DFT results

| crystal | space group | case | functional | remark | result | expt. |
|---|---|---|---|---|---|---|
| Na2AcScSe4 | P2/m | - | DD-RSH-CAM | - | calculated band gap 3.1 eV | - |
| Cd5SSe3Te | R3m | - | GW (G0W0 from r²SCAN) | - | calculated band gap 0.9 eV | - |
| SrFeRhP2 | I-4m2 | - | MACE-MPA-0 (machine-learned potential) | - | elastic constant C44 21.08 GPa; Poisson's ratio (Hill average) 0.315; longitudinal speed of sound in a polycrystal 4.744 km/s; transverse speed of sound in a polycrystal 2.463 km/s; elastic Debye temperature 314.8 K | - |
| SrCuSeF | P4/nmm | on the lattice of SrCuSF | PET-OMAD-S (machine-learned potential) | - | lowest optical phonon at the zone centre (negative if imaginary) 71.69 cm⁻¹ | - |
| In2Al3P2Sb3 | R3m | at 1 GPa | PET-OMat-S (machine-learned potential) | - | volume 28 Å³/atom | - |
| CaMg2Bi2 | P-3m1 | -1.5% biaxial strain in the (0001) plane | LDA | - | calculated smallest direct gap 0.819 eV | - |
| CsBaCO3F | P-6m2 | - | SevenNet-l3i5 (machine-learned potential) | without LO-TO splitting | highest zone-center phonon 1374 cm-1 | - |
| 1T-SnSe2 | - | - | LDA | - | volume 25 Å³/atom | volume = 25.74 Å³/atom (diffraction) |
| Sn6PbSi3 | R3m | - | HSE06 | - | volume 31 Å³/atom | - |
| HfZrSn | I4mm | on the lattice of HfNbSn | optB88-vdW | - | density of states within about 0.2 eV of the Fermi level 0.627 states/eV per atom; mean Fermi velocity 2.932 10⁵ m/s | - |
| wurtz-stannite MgCu2SiS4 | - | +1.5% biaxial strain in the (001) plane | r²SCAN | - | static dielectric constant 8 | - |
| SrTiV2O8 | P-3m1 | - | r²SCAN+D3(BJ) | - | electron effective mass 1.08 m_e | - |
| BeAg2I4 | I-42m | - | GFN1-xTB (tight binding) | - | bulk modulus 16 GPa | - |
| Sr2MnSnO6 | I4/m | -1.2% biaxial strain in the (001) plane | DD-r²SCANH | - | largest spin moment on one atom 2.861 μB | - |
| Ru3WO8 | Immm | - | SevenNet-l3i5 (machine-learned potential) | - | shear modulus (Hill average) 62.63 GPa; Young's modulus (Hill average) 173.7 GPa; Poisson's ratio (Hill average) 0.386; longitudinal speed of sound in a polycrystal 6.671 km/s; transverse speed of sound in a polycrystal 2.871 km/s; elastic Debye temperature 431.6 K | - |
| In3Ga2As5 | R3m | +1.5% biaxial strain in the (0001) plane | PBEsol | - | lowest optical phonon at the zone centre (negative if imaginary) 33.06 cm⁻¹ | - |
| LaYCu2Ga6 | Amm2 | - | r²SCAN+SOC | - | calculated band gap 0.0 eV | - |
| Cs2CdSeS | Ima2 | - | PBEsol | - | formation energy -1.0 eV/atom | - |
| TiRuTe | F-43m | - | PBEsol | - | bulk modulus 164 GPa | - |
| Al4CN2O | I-42m | at 12 GPa | r²SCAN | - | volume 10 Å³/atom | - |
| chalcopyrite AgInS2 | I-42d | -3% biaxial strain in the (001) plane | B3PW91 | - | calculated smallest direct gap 1.794 eV | unstrained AgInS2 (chalcopyrite, I-42d): band gap = 1.88 eV (300 K, direct) |
| TaNb2AsSb2 | Imm2 | - | PET-OMAD-S (machine-learned potential) | - | volume 20 Å³/atom | - |
| Li2UO4 | I4/mmm | - | r²SCAN-L | - | calculated band gap 2.1 eV | - |
| TaTi3Si4 | Pm | - | SevenNet-l3i5 (machine-learned potential) | - | bulk modulus 161 GPa | - |